Calculated properties

formula  symmetry  theory  remark  computed band gap [eV]  expt.
Tb2BaO4  Pnma  HSE06  4f levels left out  4.72  -
Na5Li3Br8  R-3m  r2SCAN  -  5.20  -
SrRbCl3  Pnma  HSE06  -  6.79  -
ZnO  P63mc  HSE06  -  2.47  ZnO (phase not stated): band gap 3.35 eV (bulk literature value)
C24H20Cl2N4  P-1  HSE06  -  3.21  -
TlCsF3  Fm-3m  HSE06  -  3.33  -
Nb4Na2O11  R-3c  HSE06  -  4.16  Nb4Na2O11 (C2/c): band gap 3.6 eV (powder)
AgAsO3  C2/m  r2SCAN  -  0.87  -
BiSr4P2  I-42d  HSE06  -  0.00  -
C11H8Br3HgN3O  C2/m  HSE06  -  2.81  -
YSc3B4O12  R32  HSE06  -  6.57  -
IrCo4Ta  F-43m  HSE06  -  0.00  -